Comparing methods with experiment: lattice constant a

### ZnBr2 (I41/acd)
| source | value | notes |
|---|---|---|
| HSE06+D3 | 11.21 Å | calculated |
| r2SCAN0 | 11.8 Å | calculated |
| DFT-r2SCAN | 11.79 Å | calculated |
| DFT-PBEsol | 11.85 Å | calculated |
| DFT (LDA) | 10.92 Å | calculated |
| measured | 11.389 Å | diffraction |
| measured | 11.434 Å | - |

### Sr2ScO3Cl (P4/nmm)
| source | value | notes |
|---|---|---|
| DFT-HSE06 | 4.086 Å | calculated |
| DFT-r2SCAN | 4.08 Å | calculated |
| measured | 4.081 Å | single crystal, X-ray diffraction |

### Eu4Ti3O10 (I4/mmm)
| source | value | notes |
|---|---|---|
| PBE+U | 3.942 Å | calculated |
| measured | 3.9 Å | Sr4Ti3O10 type |

### Li6PS5Cl (F-43m)
| source | value | notes |
|---|---|---|
| DFT-HSE06 | 10.2 Å | calculated |
| measured | 9.859 Å | cubic argyrodite, powder, XRD |
| measured | 9.856 Å | argyrodite, powder |

### tetragonal Rb2KInF6
| source | value | notes |
|---|---|---|
| DFT-HSE06 | 6.42 Å | calculated |
| DFT-r2SCAN | 6.35 Å | calculated |
| measured | 6.421 Å | 270 K, diffraction |

### MnRuAs (P-62m)
| source | value | notes |
|---|---|---|
| DFT-PBEsol | 6.442 Å | calculated |
| DFT-PBE | 6.521 Å | calculated |
| measured | 6.516 Å | diffraction |
| measured | 6.518 Å | - |

### WN (Fm-3m)
| source | value | notes |
|---|---|---|
| DFT-r2SCAN | 4.343 Å | calculated |
| DFT (LDA) | 4.285 Å | calculated |
| DFT-PBEsol | 4.311 Å | calculated |
| DFT-PBE | 4.358 Å | calculated |
| measured | 4.12 Å | cubic, powder X-ray diffraction |

### ErTlSe2 (R-3m)
| source | value | notes |
|---|---|---|
| DFT-PBEsol | 4.129 Å | calculated |
| measured | 4.17 Å | α-NaFeO2 type |
| measured | 4.107 Å | powder XRD |

### Ca3SnN (Pm-3m)
| source | value | notes |
|---|---|---|
| DFT-PBEsol | 4.842 Å | calculated |
| measured | 4.946 Å | powder X-ray diffraction |

### B2 NiMn (Pm-3m)
| source | value | notes |
|---|---|---|
| DFT-PBE | 2.919 Å | calculated |
| DFT-r2SCAN | 2.92 Å | calculated |
| DFT-PBEsol | 2.869 Å | calculated |
| measured | 2.97 Å | β, cubic, powder, precipitate isolated from aged Fe-Ni-Mn martensite, X-ray diffraction |
| measured | 2.98 Å | diffraction |

### CaCu5-type YbNi5
| source | value | notes |
|---|---|---|
| DFT-PBEsol | 4.804 Å | calculated |
| measured | 4.841 Å | experimental value quoted from Buschow |
| measured | 4.847 Å | diffraction |
| measured | 4.842 Å | D2d |

### trigonal LiNbO3
| source | value | notes |
|---|---|---|
| DFT-PBE | 5.186 Å | calculated |
| DFT (LDA) | 5.072 Å | calculated |
| PBE0 | 5.132 Å | calculated |
| DFT-r2SCAN | 5.137 Å | calculated |
| DFT-HSE06 | 5.132 Å | calculated |
| measured | 5.148 Å | hexagonal axes |
| measured | 5.148 Å | powder XRD |
| measured | 5.151 Å | powder XRD of ground crystal |
| measured | 5.15 Å | ferroelectric, single crystal, 298 K |

### schreibersite (Fe3P)
| source | value | notes |
|---|---|---|
| DFT-HSE06 | 9.206 Å | calculated |
| PBE0 | 9.202 Å | calculated |
| DFT-PBEsol | 8.897 Å | calculated |
| HSE06+D3 | 9.109 Å | calculated |
| MS2 | 8.997 Å | calculated |
| measured | 9.1 Å | tetragonal |
| measured | 9.102 Å | 295 K, powder X-ray diffraction |

### Rb3Cr2Cl9 (P63/mmc)
| source | value | notes |
|---|---|---|
| DFT-r2SCAN | 7.023 Å | calculated |
| DFT-PBEsol | 6.94 Å | calculated |
| measured | 6.988 Å | single crystal, 296 K, single-crystal X-ray diffraction |

### stannite Cu2ZnGeS4 (I-42m)
| source | value | notes |
|---|---|---|
| DFT-PBEsol | 5.257 Å | calculated |
| DFT-HSE06 | 5.307 Å | calculated |
| DFT-r2SCAN | 5.281 Å | calculated |
| measured | 5.342 Å | reported as stannite, Cu/Zn disorder likely, X-ray diffraction |
| measured | 5.34 Å | - |

### Li2CeN2 (P-3m1)
| source | value | notes |
|---|---|---|
| DFT-r2SCAN | 3.57 Å | calculated |
| DFT-PBEsol | 3.559 Å | calculated |
| measured | 3.557 Å | - |